Simulation summary

With DFT-HSE06, we obtain for rhombohedral In$_4$NAs$_2$P [R3m] an electronic density of states near the Fermi level (within about 0.2 eV) of 0.053 states/eV per atom.
Calculations on WRuAl2 [Ama2] (on the lattice of WRuIr2) with DFT-r2SCAN (remark: doubtful) yield an electronic density of states near the Fermi level (within about 0.2 eV) of 0.540 states/eV per atom.
With WC, we obtain for RuAu5 [Cmmm] an electronic density of states near the Fermi level (within about 0.2 eV) of 0.934 states/eV per atom, a spin polarization near E$_F$ of -46.05 % and a maximum local spin moment of 1.190 μ_B.
Calculations on fluorite-type CoSi2 [Fm-3m] (+2% biaxial strain in the (111) plane, other dimensions held) with DFT (LDA) yield an electronic density of states near the Fermi level (within about 0.2 eV) of 0.354 states/eV per atom, an average Fermi velocity of 7.301 10⁵ m/s, a free-carrier plasma energy averaged over all directions of 6.374 eV, an unscreened plasma energy in the basal plane of 6.343 eV, an intraband plasma energy for polarisation parallel to the c axis of 6.436 eV and an orientationally averaged ρλ figure of merit of 9.342 10⁻¹⁶ Ω m². Experiment gives unstrained CoSi2 (Fm-3m) a plasma energy of 5.8 eV (optical).
Calculations on hexagonal ZrZn$_2$ [P-62m] with DFT-PBEsol (remark: doubtful: the average over energy may be far from the value at the Fermi level itself, and can even change the other way) yield an electronic density of states near the Fermi level (within about 0.2 eV) of 0.369 states/eV per atom.
With DFT-r2SCAN, we obtain for tetragonal Fe$_5$S$_4$ [I4/m] an electronic density of states near the Fermi level (within about 0.2 eV) of 0.561 states/eV per atom, a spin polarization near E$_F$ of -31.89 % and a maximum local spin moment of 3.232 μ_B.
Calculations on tetragonal La$_2$NiP$_2$ [I4/mmm] (+3% biaxial strain in the (100) plane) with HSE12s yield an electronic density of states near the Fermi level (within about 0.2 eV) of 0.127 states/eV per atom, a strain energy of 17.62 meV/atom and a ⟨σ$_∥$⟩ (tension positive) of 3.681 GPa.
Calculations on L12 Ni$_3$Co (+2.4% biaxial strain in the (001) plane) with DFT (LDA) yield an electronic density of states near the Fermi level (within about 0.2 eV) of 1.524 states/eV per atom, an average Fermi velocity of 2.158 10⁵ m/s, a spin polarization near E$_F$ of -78.70 %, a maximum local spin moment of 1.593 μ_B, a strain energy of 10.08 meV/atom and a ⟨σ$_∥$⟩ (tension positive) of 6.429 GPa. In the lab, unstrained Ni3Co (alloy, Fm-3m) shows an ordered moment of 1.9 μB (for Co, neutron diffuse scattering).
Calculations on ZnZrIrNi [F-43m] with DFT-r2SCAN yield an electronic density of states near the Fermi level (within about 0.2 eV) of 0.614 states/eV per atom and an average Fermi velocity of 4.478 10⁵ m/s.
Calculations on trigonal TiNi$_2$P$_2$ [P-3m1] with DFT-HSE06 (remark: doubtful: the average over energy may be far from the value at the Fermi level itself, and can even change the other way) yield an electronic density of states near the Fermi level (within about 0.2 eV) of 0.432 states/eV per atom.
With MS0, we obtain for orthorhombic Ru$_3$Zn$_2$Si [Cmmm] an electronic density of states near the Fermi level (within about 0.2 eV) of 0.913 states/eV per atom.
With N12-SX, we obtain for tetragonal ZnZr$_2$Ti [P4/mmm] an electronic density of states near the Fermi level (within about 0.2 eV) of 0.773 states/eV per atom and an average Fermi velocity of 4.231 10⁵ m/s.